Calculated properties

In3AlAs2SbP (Cm, monoclinic) by hybrid DFT (HSE06) → V/N 27.8 A^3/atom
hafnium oxide (HfO2) (C2/m, monoclinic) by DFT-LDA → V/N 14.0 A^3/atom [experiment: HfO2 (P21/c): volume 11.53 Å³/atom (diffraction)]
CuGaAl (F-43m, cubic) by MACE-MPA-0 (machine-learned potential) → V/N 16.3 A^3/atom
Ni3SnN (Pm-3m, cubic), +1.5% equibiaxial strain in (111) by optB88-vdW → V/N 12.2 A^3/atom
Ba6SrCa2Zn3 (Cmm2, orthorhombic) by HISS+SOC → V/N 46.4 A^3/atom
C49 zirconium disilicide, at a pressure of 3 GPa by DFT (r2SCAN) → V/N 16.4 A^3/atom [experiment: ZrSi2 (Cmcm) at ambient pressure: volume 16.79 Å³/atom (diffraction)]
Sc2CuGa3 (P3m1, trigonal) by r²SCAN+rVV10 → V/N 17.0 A^3/atom
Hf3TiRh2 (P4mm, tetragonal) by mBEEF → V/N 17.3 A^3/atom